{"compound": "orthorhombic calcium gallate", "space_group": "#33", "method": "a hybrid's calculation of manganese's light (HSE06 ΔSCF on r²SCAN+U's structure, scaled to measurement)", "luminescence energy of divalent manganese [eV]": 2.179}
{"compound": "geikielite (magnesium metatitanate)", "method": "a hybrid's calculation of manganese's light (HSE06 ΔSCF on r²SCAN+U's structure, scaled to measurement)", "luminescence energy of divalent manganese [eV]": 1.708}
{"compound": "orthorhombic Zn2TaN3", "space_group": "#36", "method": "a hybrid's calculation of manganese's light (HSE06 ΔSCF on r²SCAN+U's structure, scaled to measurement)", "luminescence energy of divalent manganese [eV]": 1.376}
{"compound": "Mg3Si4O10F2", "space_group": "P-1", "method": "a hybrid's calculation of manganese's light (HSE06 ΔSCF on r²SCAN+U's structure, scaled to measurement)", "luminescence energy of divalent manganese [eV]": 1.682}
{"compound": "cubic Mg2Ge3O8", "space_group": "#212", "method": "a hybrid's calculation of manganese's light (HSE06 ΔSCF on r²SCAN+U's structure, scaled to measurement)", "luminescence energy of divalent manganese [eV]": 2.35}
{"compound": "orthorhombic Ca4NF5", "space_group": "#71", "method": "a hybrid's calculation of manganese's light (HSE06 ΔSCF on r²SCAN+U's structure, scaled to measurement)", "luminescence energy of divalent manganese [eV]": 1.793}
{"compound": "tetragonal ordered Mg0.2Zn0.8S", "space_group": "#82", "system": "ion: Mn2+, site: Zn", "method": "a hybrid's calculation of manganese's light (HSE06 ΔSCF on r²SCAN+U's structure, scaled to measurement)", "luminescence energy of divalent manganese [eV]": 2.135}
{"compound": "MgCd4S5", "space_group": "I-4", "method": "a hybrid's calculation of manganese's light (HSE06 ΔSCF on r²SCAN+U's structure, scaled to measurement)", "luminescence energy of divalent manganese [eV]": 2.183}